{"formula": "TiSeTe", "sg": "P21/m", "case": "on the lattice of HfSeTe", "xc": "r2SCAN+D3(BJ)", "density of states within about 0.2 eV of the Fermi level [states/eV per atom]": 0.338}
{"formula": "C₃H₆N₁₀O₃", "sg": "P1", "case": "4 GPa", "experiment": "C3H6N10O3 (P1) at ambient pressure: volume 9.53 Å³/atom (296 K, diffraction)", "xc": "r2SCAN+D3(BJ)", "volume [Å³/atom]": 8.1}
{"formula": "Co₆Mn₅Pd", "sg": "Cmmm", "xc": "PBEsol", "formation energy [eV/atom]": 0.07}
{"formula": "TiPdGe", "sg": "P-62m", "experiment": "volume 15.52 Å³/atom (293 K, diffraction)", "xc": "PBEsol", "volume [Å³/atom]": 15.2}
{"formula": "C₃N₃Nb₅Ti", "sg": "P3m1", "xc": "PBEsol", "theoretical band gap [eV]": 0.00}
{"formula": "C₄H₉NO₄Se", "sg": "Pc", "case": "1 GPa", "xc": "HISS", "remark": "doubtful", "mean electron effective mass [m_e]": 2.24}
{"formula": "TiCr2Co9", "sg": "P4/mmm", "xc": "HSE06", "remark": "doubtful: a missing or small moment may come from starting with too little spin, or none", "formation energy [eV/atom]": 0.72}
{"formula": "Ge₂MnTe₄", "sg": "R-3m", "xc": "r2SCAN", "net magnetic moment [μB/atom]": 0.50}
{"formula": "Ba₂InPSb", "sg": "P2₁/m", "case": "2 GPa", "xc": "SCAN", "theoretical band gap [eV]": 0.00}
{"formula": "GaAl2N3", "sg": "Amm2", "case": "on the lattice of InAl2N3", "xc": "PBEsol", "hole mass (harmonic mean over directions) [m_e]": 0.357}
{"formula": "GaBr2", "sg": "C2/m", "xc": "r2SCAN+rVV10", "onset of strong absorption (10 per μm) [eV]": 3.299, "reflectance at 589 nm [%]": 13.79, "refractive index at 589 nm": 2.182, "extinction coefficient at 589 nm": 0.000, "refractive index at 193 nm": 2.119, "extinction coefficient at 193 nm": 0.998}
{"formula": "SrMg2P2O8", "sg": "R-3", "xc": "mBJ", "remark": "doubtful", "hole mass (harmonic mean over directions) [m_e]": 3.412}
{"formula": "CaGe₂Ni", "sg": "Cmcm", "xc": "MACE-MPA-0 (machine-learned potential)", "bulk modulus [GPa]": 76}
{"formula": "gamma′-Co₃Ti", "case": "uniaxial strain ∥ [111]: +0.75%", "xc": "EAM (force field)", "energy relative to the unstrained cell [meV/atom]": 0.507, "uniaxial stress, positive in tension [GPa]": 1.701}
{"formula": "PdSiS", "sg": "Pca21", "xc": "BEEF-vdW", "volume [Å³/atom]": 17.0}
{"formula": "F₈MgO₂V₂", "sg": "C2/m", "xc": "DD-RSH-CAM", "theoretical smallest direct gap [eV]": 9.428}